At the HSE06 level, Mg3CdZn2S6 (space group P3m1) shows a calculated band gap of 3.0 eV.
At the HSEsol+SOC level, W2CSi (space group Pmn21) shows a calculated band gap of 0.0 eV.
According to HSE12s, WSbO4 (space group Pnc2) has a calculated band gap of 0.0 eV.
At the HSE06 level, rhombohedral BiAlO3 (space group R3c) shows a calculated band gap of 4.1 eV.
At the HSE06 level, Fe5Al4Si (space group P4/mmm) (remark: doubtful: the cell isn't fully relaxed) shows a calculated band gap of 0.0 eV.
At the LDA (VWN) level, Zn2Pt5Cu (space group I4/mmm) shows a calculated band gap of 0.0 eV.
According to HSE12s, GaAl3N2P2 (space group P3m1) (+4.5% biaxial strain in the (0001) plane) has a calculated band gap of 0.5 eV.
At the LDA level, CuYTe2 (space group R3m) shows a calculated band gap of 0.2 eV. Experimentally, CuYTe2 (low-temperature trigonal, P-3m1) has a band gap of 0.6 eV (ceramic).
According to GW (G0W0@r2SCAN), YVO4 (space group I41/amd) has a calculated band gap of 5.1 eV. In the lab, it shows a band gap of 3.8 eV (zircon, single crystal, optical absorption and reflectance).
According to r2SCAN, LiRhSe2 (space group R-3m) has a calculated band gap of 0.9 eV.
At the r2SCAN+SOC level, SrLaAg2Bi2 (space group P-3m1) shows a calculated band gap of 0.0 eV.
According to optB86b-vdW, Al5P3Sb2 (space group R3m) (on the lattice of Ga5P3Sb2) has a calculated band gap of 0.2 eV.